DFT results

When A15 Zr₃Sn is calculated with AM05, the volume per atom is 21.6 Å^3/atom. In the lab, it shows a volume of 22.31 Å³/atom (diffraction).
We ran DFT (r2SCAN) on Ta2MoGe2Si4 in C2 (at 9 GPa) and found that its volume per atom is 14.0 Å^3/atom.
We ran MACE-MPA-0 (machine-learned potential) on PbZnSTe in R3m (at 0.5 GPa) and found that its volume per atom is 26.1 Å^3/atom.
We ran PET-OMAD-S (machine-learned potential) on Au2Ag3 in Immm (+5.4% shear strain between [010] and [100]) and found that its strain energy is 7.144 meV per atom and its σ_shear is 2.566 GPa.
We ran PET-OMAD-S (machine-learned potential) on SnGe4S2Te3 in I4mm and found that its formation enthalpy is -0.13 eV atom⁻¹.
When γ-MoNi₃ (-1.2% biaxial strain in the (010) plane) is calculated with hybrid DFT (HSE06), the volume per atom is 11.3 Å^3/atom. Experimentally, unstrained MoNi3 (Pmmn) has a volume of 11.90 Å³/atom (diffraction).
When TiAl2 in Cmmm is calculated with DFT-PBEsol, the near-Fermi-level density of states (DOS, window half-width ≈ 0.2 eV) is 0.439 states/eV per atom.
When hexagonal MoMnGe in P6̄2m is calculated with WC, the net spin moment is 0.50 μB per atom.
We ran DFT (LDA) on hexagonal Mn₃PbGe₂ in P6/mmm and found that its net spin moment is 0.90 μB per atom.
We ran optB88-vdW on Pb4Sn2S3Se3 in Cm (-1% biaxial strain in the (100) plane) and found that its strain energy is 0.950 meV per atom and its avg. in-plane stress (+ = tension) is -0.430 GPa.
We ran PET-OMat-S (machine-learned potential) on MnZn2 in P4/mmm (remark: not the ground state) and found that its lowest q = 0 optical phonon frequency ν_opt (minus sign if imaginary) is 37.23 cm⁻¹.
When monoclinic Ba₂Zn₂In in C2/c is calculated with hybrid DFT (HSE06), the formation enthalpy is -0.29 eV atom⁻¹.